Simulation summary

Within DFT (PBEsol), a (11-20) slab of Ga2AlP3 in #156 (3.9 Å thin film) is found to have a mean nearest-neighbour (NN) spacing of 2.285 Å, a slab thickness between the outermost nuclei of 2.353 Å and a minimum nearest-neighbour distance of 2.279 Å.

A (010) slab of ScTaO4 in #2 (5.1 Å thin film) was studied in HSE06 hybrid DFT, where its E_vac − E_CBM equals 1.2 eV.

ordered In0.5Ga0.5AlO3 in #8 was studied in PBE+D3 (remark: doubtful: it includes the strain energy of another functional's geometry), where its enthalpy of formation equals -2.2 eV atom⁻¹.

A (001) film of Co2Ni2Cu (about 12 Å thick (on the ordered crystal's own axes), with Ru for the outermost Co) was studied in DFT (PBEsol), where its DOS near EF (about ±0.2 eV) equals 1.276 states/eV per atom, its spin polarization P close to the Fermi level equals -38.10 % and its largest atomic spin magnetic moment equals 1.701 μ_B.

Within LAK, ordered Ga0.6Al0.4Sb in #160 is found to have a theoretical direct gap Eg,dir of 0.874 eV. When Ga0.6Al0.4Sb (alloy, F-43m) is measured, the band gap is 1.16 eV (300 K, cast ingot, p-type 8.6e17 to 2.8e18 cm-3, optical).

CoAl2 in #10 was studied in DFT (PBE), where its a-axis length equals 4.422 Å, its b-axis length equals 2.813 Å, its c equals 6.400 Å, its crystallographic density Dx equals 4.750 g/cc, its mean nearest-neighbour (NN) spacing equals 2.484 Å and its lattice parameter β (conventional cell) equals 97.54 deg.

Within PET-OMat-S+D3(BJ) (machine-learned potential), ordered AlP0.6Sb0.4 in #119 is found to have a lowest zone-centre optic mode frequency (negative when imaginary) of 52.49 cm-1.

YAlO3 in #167 was studied in DFT (PBEsol), where its volume equals 10 Å^3/atom. In experiments on YAlO3 (P63/mmc), the volume is 12.34 Å³/atom (diffraction).

Within r2SCAN meta-GGA, a two-dimensional (2D) nanosheet of orthorhombic PdS2 (4 layers thick) is found to have an E_vac − E_CBM of 4.8 eV.

Ge substituting for C (next to 6 Ta) in Ta2TiC3 in C2/m (under -0.75% of biaxial strain in the (11-20) plane ({110} on the underlying cubic axes), 1 in 12) was studied in r2SCAN+rVV10 (remark: doubtful: it includes the strain energy of another functional's geometry), where its energy of substitution equals 4.9 eV.

A (10-10) slab of α-Ta2C (13.5 Å thin film) was studied in DFT (PBE), where its surface energy γ equals 3.6 J m⁻².

Within r2SCAN meta-GGA, ordered Sn0.5Si0.5C in #115 is found to have an energy relative to the composition-weighted average of SiC and SnC in their F-43m forms of 117.5 meV atom⁻¹.

BaPb3Ti4O12 in I4mm was studied in PBE0 (remark: doubtful: it includes the strain energy of another functional's geometry), where its energy relative to the composition-weighted average of PbTiO3 and BaTiO3 in their P4mm forms equals 2.157 meV atom⁻¹.

ordered Na2Si0.5Ge0.5O3 in #8 was studied in DFT (PBEsol), where its average ε∞ equals 2.586 and its isotropically averaged refractive index n(λ → ∞) equals 1.608.

Within PET-OMAD-S (machine-learned potential), a neutral Pt monovacancy in LiPt in #187 (36-atom supercell, Pt-rich conditions) is found to have an energy of formation of 2.5 eV.

A neutral Mo monovacancy in MAX-phase Mo2GaC (32-atom supercell, referenced to the pure elements) was studied in DFT (PBEsol), where its energy of formation equals 1.4 eV.